DFT results

Ba₂Ca₂SbBiSe (space group I4mm) by DFT-PBEsol → mean electron effective mass 0.18 electron masses
ordered GaAs₀.₇₅Sb₀.₂₅ (space group P4̄3m) by GFN1-xTB (tight binding) → Vickers hardness (empirical estimate) 3.804 GPa, longitudinal speed of sound in a polycrystal 4.205 km/s, transverse speed of sound in a polycrystal 2.218 km/s, elastic Debye temperature 251.3 K
AlGaNAs (space group Pmm2), Pmm2 order with 67% unlike pairs by DFT-HSE06 → computed band gap 0.00 eV
Cu₂Bi₂ZrO₄Se₂ (space group I4/mmm) by r²SCAN+rVV10 (remark: doubtful: it includes the strain energy of another functional's geometry) → formation energy -1.57 eV per atom
Te₂SeSO₈ (space group Cm), -0.8% uniaxial strain along [100] by DFT-HSE06 → volume 15.5 Å³ per atom
YNi₂Ga (space group P6₃/mmc) by DFT-r2SCAN → density of states within about 0.2 eV of the Fermi level 0.549 states/eV per atom
SrCa₄MgSe₆ (space group C2/m) by PBEsol+D3 → computed smallest direct gap 2.670 eV
C₆H₄ClNO₂ (space group P1), at 2 GPa by r²SCAN+D3(BJ) → lattice constant a 3.463 Å, lattice constant b 6.657 Å, lattice constant c 6.779 Å, density 1.915 g/cm³, mean distance to the nearest neighbour 1.205 Å, shortest distance from H to its first shell of neighbours 1.065 Å [measured: C6H4ClNO2 (P1): a = 3.678, b = 6.937, c = 7.037 Å (single crystal, 90 K, single-crystal X-ray diffraction, on the paper's own axes)]
Zr₉Pd₁₁ (space group I4/m), at 16 GPa by rSCAN → density of states within about 0.4 eV of the Fermi level 0.775 states/eV per atom
1T''-VTe2 (space group C2/m) by DFT (LDA) → density of states within about 0.4 eV of the Fermi level 0.693 states/eV per atom
Ga₅AlP₂As₄ (space group Pmm2) by GFN1-xTB (tight binding) (remark: without LO-TO splitting) → highest zone-center phonon frequency 347 cm⁻¹
Sr₄PBiSe (space group I4mm) by DFT-HSE06 → formation energy -1.15 eV per atom
MgNi₂Te₃ (space group P6₃22), -1.6% biaxial strain in the (0001) plane by DFT-r2SCAN → density of states within about 0.4 eV of the Fermi level 0.582 states/eV per atom, energy relative to the unstrained cell 3.649 meV/atom, mean in-plane stress, positive in tension -1.649 GPa
ScInN2 (space group Cm) by DFT-PBEsol (remark: doubtful) → mean electron effective mass 0.32 electron masses
Hf₂Fe₂Ir₂InGa (space group P4̄m2) by DFT-PBEsol → density of states within about 0.4 eV of the Fermi level 0.394 states/eV per atom
LaAuS₂ (space group Pc) by optPBE-vdW → hole mass (harmonic mean over directions) 0.961 m_e